Simulation summary

At the PET-MAD-S 1.6+D3(BJ) (machine-learned potential) level, CdGa2S4 (Fd-3m) shows a lowest zone-centre optic mode frequency (negative when imaginary) of 75.68 cm⁻¹. At the HSE06@PBE level, Al<sub>5</sub>P<sub>4</sub>As (I-4) (+2.4% strain applied along the [001] axis) shows a calculated smallest direct gap of 2.535 eV. At the r2SCAN level, Na4FeO3 (Cc) shows a largest atomic spin magnetic moment of 3.550 Bohr magnetons. According to EAM (force field), Co<sub>3</sub>Fe<sub>5</sub> (Im-3m) (-1.5% biaxial strain parallel to (111)) has a volume of 11 Å^3/atom. At the LDA level, MoWGeSi<sub>3</sub> (P4mm) (-2% biaxial strain parallel to (001)) shows a volume of 13 Å^3/atom. At the PBE level, FeB-type MnB (Pnma) (+2% uniaxial strain along [100]) shows a calculated energy gap of 0.0 eV. In the lab, unstrained MnB (Pnma) shows a band gap of 0 eV (a metal, no gap). At the PBEsol level, Ba<sub>2</sub>Si<sub>3</sub> (Imm2) (fixed Ba<sub>2</sub>Ge<sub>3</sub> cell) shows a density of states within about 0.2 eV of the Fermi energy of 0.669 states/eV per atom. According to SevenNet-0 (machine-learned potential), Sn2Zn3As2O2 (I4/mmm) has a lowest zone-centre optic mode frequency (negative when imaginary) of -194.4 cm⁻¹. According to PET-OMat-S (machine-learned potential), bismuth antimonide (R3m) has a volume of 34 Å^3/atom. According to PBEsol, zinc metasilicate (Imm2) (+1.2% strain applied along the [100] axis) has a hole effective mass (harmonic mean over directions) of 0.975 m0, an energy difference ΔE with respect to the unstrained lattice of 1.457 meV atom⁻¹ and a stress along the uniaxial loading direction (positive for tension) of 4.688 GPa. According to PBE, ScNb2VB4 (Pm) has a lattice constant a of 3.312 Å, a b lattice parameter of 6.217 Å, a cell length c of 4.658 Å, a theoretical density of 6.018 g/cm³ and a ⟨d<sub>NN</sub>⟩ of 2.100 Å. According to PBE0, ScIn3O6 (R3) (+0.8% biaxial strain in the (0001) plane) has a calculated energy gap of 4.1 eV. According to LDA, Nb<sub>2</sub>MgSrO<sub>6</sub> (P4/mmm) has a density of states within about 0.2 eV of the Fermi energy of 0.313 states/eV per atom. According to PBE+D3(BJ), BiSbTe<sub>3</sub> (R3m) (-2.25% biaxial strain parallel to (0001)) has an energy difference ΔE with respect to the unstrained lattice of 7.226 meV atom⁻¹ and an average in-plane normal stress (+ tensile, − compressive) of -1.617 GPa. According to LDA, AuSb<sub>2</sub>GaTe<sub>5</sub> (P-3m1) ([0001], [1-100] shear strain component = +4.5%) has a density of states within about 0.4 eV of the Fermi energy of 0.474 states/eV per atom. At the CHGNet 0.3.0 (machine-learned potential) level, NbScBa<sub>2</sub>O<sub>6</sub> (Pmm2) (+2.4% biaxial strain in (010), no Poisson relaxation) shows an energy difference ΔE with respect to the unstrained lattice of 12.81 meV atom⁻¹ and an average in-plane normal stress (+ tensile, − compressive) of 5.622 GPa. At the MACE-MPA-0 (machine-learned potential) level, Sr4MgTi3O10 (Cm) shows a ΔH<sub>f</sub> of -3.0 eV/atom. At the MACE-MPA-0 (machine-learned potential) level, Hf<sub>3</sub>ZrO<sub>8</sub> (P2/m) shows a volume of 13 Å^3/atom. At the r2SCAN level, ZrVSiN (R3m) shows a density of states within about 0.2 eV of the Fermi energy of 0.544 states/eV per atom and a mean Fermi speed of 3.183 10⁵ m/s. According to PBEsol, TaCu (R-3m) (+0.75% biaxial strain in the (0001) plane) has a lattice constant a of 2.781 Å, a cell length c of 13.63 Å, a theoretical density of 13.34 g/cm³, a ⟨d<sub>NN</sub>⟩ of 2.781 Å, a min. Ta–1NN distance of 2.781 Å and a maximum distance from Ta to its first-shell neighbors of 2.782 Å. At the LAK level, WMo2S6 (Cm) shows a calculated smallest direct gap of 1.409 eV. According to PBE, an isolated sheet of platinum(IV) sulfide (+1% in-plane biaxial strain) (remark: doubtful: the k-points may have missed a band edge, or a crossing of bands) has an effective mass of electrons of 0.38 m0. According to PET-OMAD-S (machine-learned potential), B2 YIr (Pm-3m) has a volume of 19 Å^3/atom. Experimentally, it has a volume of 19.65 Å³/atom (diffraction). At the revPBE level, NiPdGeSi (Pmn2<sub>1</sub>) (-1% biaxial strain parallel to (100)) shows a volume of 15 Å^3/atom.